First-principles data

[PET-OMAD-S (machine-learned potential)] AlZn₂Y₄In (space group R3̄m): mean atomic volume = 23.1 A^3/atom
[HSE] Bi₂Ba₂O₅ (space group P2₁/c): mean atomic volume = 19.1 A^3/atom
[PET-OMat-S (machine-learned potential)] lead zirconate (PbZrO₃) (space group P2₁/m): mean atomic volume = 14.4 A^3/atom [experiment: PbZrO3 (Pbam): volume = 14.27 Å³/atom (100 K, diffraction)]
[HSEsol] RhCaN (space group P4/mmm): mean atomic volume = 15.7 A^3/atom
[r²SCAN] LuSc3In2N6 (space group P3m1): mean atomic volume = 12.2 A^3/atom
[r²SCAN] antiperovskite AlLa₃C: mean atomic volume = 28.4 A^3/atom
[GGA-PBEsol] LaSc2NS2 (space group P-3m1): mean atomic volume = 16.9 A^3/atom
[r²SCAN+D3(BJ)-ATM] SnGeSiO₆ (space group P312): mean atomic volume = 9.5 A^3/atom
[HSE] Rh₅W₃ (space group Amm2), P = 3 GPa: mean atomic volume = 14.0 A^3/atom
[PBEsol+D3(BJ)] Hg3SbI3 (space group Pm): mean atomic volume = 33.9 A^3/atom
[r²SCAN+rVV10] ZnPS3 (space group R-3): mean atomic volume = 19.7 A^3/atom
[BEEF-vdW] Al₂Zn₃Y (space group P6/mmm): mean atomic volume = 18.0 A^3/atom